With hybrid DFT (HSE06), we obtain for Fr2GeCl4 [I4/mmm] a V/N of 36 Å3/atom.

With PET-OMAD-S (machine-learned potential), we obtain for gamma-MgH2 (Pca2₁ before geometry optimization) a V/N of 10 Å3/atom. Experiment gives MgH2 (P42/mnm) a volume of 10.27 Å³/atom (diffraction).